Crystal & Space group & System & measured & Method & Remark & Result \\
\hline
SnGe2O6 & C2 & - & - & vdW-DF & - & V/N 15.6 Å3/atom \\
TiSTe & P3m1 & sheet, 2 layers & - & rVV10 & doubtful & E$_{vac}$ − E$_{F}$ 5.21 eV \\
thortveitite-type In2Ge2O7 & C2/m & (110) surface, 16.0 Å film & - & optB86b-vdW & - & ionization potential (IP) 7.55 eV \\
Ga$_{4}$As$_{3}$P & No. 215 & neutral vacancy on the As sublattice, 32-atom supercell, referenced to the pure elements & - & PBE+D3 & doubtful: it includes the strain energy of another functional's geometry & defect formation enthalpy ΔH$_{f}$ 3.02 eV \\
Hf$_{3}$ZrO$_{8}$ (hafnium zirconium oxide) & No. 25 & neutral Zr antisite on the Hf site (site 1 of 2), 48-atom supercell, referenced to the pure elements & - & MACE-MPA-0 (machine-learned potential) & - & defect formation enthalpy ΔH$_{f}$ 0.59 eV \\
Fe$_{4}$GeSi$_{3}$ & No. 146 & - & - & DFT (PBE) & - & V/N 11.5 Å3/atom \\
Heusler TiFe2Sn & Fm-3m & (110) surface, 6.3 Å film & - & DFT (PBEsol) & doubtful & electronic density of states near the Fermi level (within about 0.2 eV) 1.403 states/eV per atom \\
sinoite (Si$_{2}$N$_{2}$O) & - & neutral vacancy on the N sublattice, 30 atoms/cell & - & LAK & - & total spin magnetic moment of the cell 1 μB; largest local spin magnetic moment μ$_{spin}$ 0.198 μB \\
(110)-oriented L10 NiPd surface & No. 123 & 9.4 Å thick film & - & DFT (PBE) & - & electronic density of states near the Fermi level (within about 0.2 eV) 1.618 states/eV per atom; spin polarisation in the vicinity of the Fermi level -71.50 %; largest local spin magnetic moment μ$_{spin}$ 0.867 μB \\
(10$\bar{1}$0)-oriented delta-Al$_{3}$Ni$_{2}$ surface & - & 10.5 Å thick film & - & DFT (PBE) & - & average distance from each atom to its closest neighbor 2.408 Å; z$_{max}$ − z$_{min}$ of the slab's atomic positions 9.140 Å; smallest interatomic separation 2.338 Å \\
Ti$_{2}$Ta$_{3}$Nb$_{2}$C$_{7}$ (titanium tantalum niobium carbide) & No. 160 & - & - & DFT (PBEsol) & - & heat of formation -0.75 eV atom⁻¹ \\
(110)-oriented cubic double perovskite Ba$_{2}$YNbO$_{6}$ surface & - & 11.9 Å thick film & - & HSE06@PBE & - & conduction band minimum below the vacuum level 2.43 eV \\
(10$\bar{1}$0)-oriented NiAs-type VP surface & - & 8.0 Å thick film & - & DFT (PBEsol) & - & E$_{vac}$ − E$_{F}$ 4.83 eV \\
BaSrTi2O6 & R3m & - & - & DFT (PBE) & doubtful: the cell and its end members may not have kept one structure & E$_{mix}$ (ref. BaTiO$_{3}$ and SrTiO$_{3}$, both R3m) 7.592 meV per atom \\
In$_{2}$SeS & No. 160 & - & - & PBEsol+D3(BJ) & doubtful: it includes the strain energy of another functional's geometry & heat of formation -0.55 eV atom⁻¹ \\
ScAlInN$_{3}$ (scandium aluminum indium nitride) & No. 9 & - & - & DFT (PBE) & - & mean interatomic distance between indium and its 4 nearest neighbouring atoms 2.184 Å; mean interatomic distance between aluminum and its 4 nearest neighbouring atoms 1.929 Å \\
(010)-oriented SnGeO$_{4}$ surface & No. 14 & 4.9 Å thick film & - & DFT (PBEsol) & - & conduction band minimum below the vacuum level 6.25 eV \\
(100)-oriented theta-Al$_{2}$O$_{3}$ surface & - & 11.6 Å thick film & Al2O3 (phase not stated): electron affinity 1.92 eV & DFT (PBE) & - & conduction band minimum below the vacuum level 2.68 eV \\
VZrTiN$_{3}$ (vanadium zirconium titanium nitride) & No. 156 & C on the N site (next to 3 Ti and 3 V), site fraction 1/12 & - & RPBE & - & electronic density of states near the Fermi level (within about 0.4 eV) 0.452 states/eV per atom \\
TaVO$_{5}$ (tantalum vanadium oxide) & No. 31 & - & TaVO5 (Pnma): volume 16.19 Å³/atom (diffraction) & PET-MAD-S 1.6 (machine-learned potential) & - & V/N 13.0 Å3/atom \\
(11$\bar{2}$0)-oriented In$_{2}$GaSbAs$_{2}$ surface & No. 156 & 6.6 Å thick film & - & DFT (PBE) & - & conduction band minimum below the vacuum level 4.41 eV \\
Mg$_{4}$Ge$_{4}$SN$_{7}$ & No. 1 & two solute atoms near each other & - & PET-OMAD-S (machine-learned potential) & - & pairwise interaction energy ΔE$_{int}$ (positive = repulsive) 1.496 eV \\
TiHfCN & No. 6 & Cl on the C site (site 3 of 4), with 25% chlorine & - & DFT (PBEsol) & - & electronic density of states near the Fermi level (within about 0.4 eV) 0.374 states/eV per atom \\
TiTaGe$_{2}$Si$_{2}$ & No. 5 & - & - & DFT (PBE) & - & V/N 15.4 Å3/atom \\
HfSnS2Se2 & - & neutral Sn-on-S antisite in a sheet, 36-atom cell & - & DFT (r2SCAN) & - & electronic density of states near the Fermi level (within about 0.4 eV) 0.109 states/eV per atom \\
TaAs$_{2}$ (tantalum arsenide) & No. 12 & (100) surface plane, 8.1 Å thick film & - & DFT (r2SCAN) & - & E$_{vac}$ − E$_{F}$ 4.71 eV \\
NbFeSb & F-43m & neutral Nb vacancy, 24-atom cell & - & DFT (PBE) & doubtful: the moment doesn't fit the electron count, so bands are partly filled on this k-mesh & total spin magnetic moment of the cell 1.123 μB; largest local spin magnetic moment μ$_{spin}$ 0.381 μB \\
(11$\bar{2}$0)-oriented GaAl$_{2}$PAs$_{2}$ surface & No. 156 & 7.9 Å thick film & - & SCAN & - & ionization potential (IP) 5.62 eV \\
CdHg2Zn2Te5 & Imm2 & (010) surface, 8.9 Å film & - & DFT (PBEsol) & - & theoretical band gap 0.94 eV \\
ferroelectric LiNbO$_{3}$ & No. 161 & - & band gap 3.76 eV (powder, diffuse reflectance) & PBE0 & - & theoretical band gap 5.73 eV \\
(110)-oriented SrCaPCl surface & No. 123 & 15.2 Å thick film & - & hybrid DFT (HSE06) & - & ionization potential (IP) 3.69 eV \\
BaI2 & P-62m & Se substituting for I (4-fold site), 5.56% Se & - & DFT (PBE) & - & lattice parameter a 9.251 Å; c-axis lattice parameter 5.303 Å; average nearest-neighbor distance at the 4-coordinate dopant site 3.264 Å; per-atom volume change ΔV/V$_{0}$ -0.453 % \\